[r2SCAN+SOC] Li2LaPd2 (No. 69): computed VBM–CBM gap = 0.00 eV
[PBEsol] CoPtAl5 (No. 8), at the lattice parameters of CoNiAl5: electronic density of states near the Fermi level (within about 0.2 eV) = 0.385 states/eV per atom
[PBEsol] SrNi2As2 (I4/mmm), -1.5% biaxial strain in the (100) plane: unit-cell edge length c = 9.987 angstrom, crystal density = 7.040 g/cc, mean nearest-neighbor separation = 2.503 angstrom, shortest center-to-vertex distance in the Sr coordination polyhedron = 3.200 angstrom, d_max from Sr to its first coordination shell = 4.140 angstrom, lattice strain perpendicular to the (100) planes = 0.719 %; vs expt.: unstrained SrNi2As2 (ThCr2Si2-type collapsed tetragonal, I4/mmm): a = 4.148, c = 10.231 Å (single crystal, 300 K, single-crystal XRD)
[r2SCAN] ZrCuSi2 (No. 129): crystal density = 5.661 g/cc, mean nearest-neighbor separation = 2.534 angstrom, unit-cell parameter a = 3.691 angstrom, unit-cell edge length c = 9.085 angstrom, average distance from the Si site to the atoms in its nearest-neighbour shell = 2.606 angstrom
[GFN1-xTB (tight binding)] 2H-silicon, uniaxial strain ε = -1% along [0001] (remark: without LO-TO splitting): highest optical phonon frequency at Γ = 442 cm⁻¹; vs expt.: unstrained Si (4-layer polytype, P63/mmc): highest zone-centre phonon 516 cm⁻¹ (powder, Raman at room temperature)
[r2SCAN] Li2AgAs (No. 194): electronic density of states near the Fermi level (within about 0.2 eV) = 0.045 states/eV per atom
[HSE06] Pt2Te (No. 194): electronic density of states near the Fermi level (within about 0.2 eV) = 0.402 states/eV per atom
[HSE06] ordered In0.5Ga0.25Al0.25P (No. 8), biaxially strained by -1.2% in the (100) plane: computed min. direct gap = 1.989 eV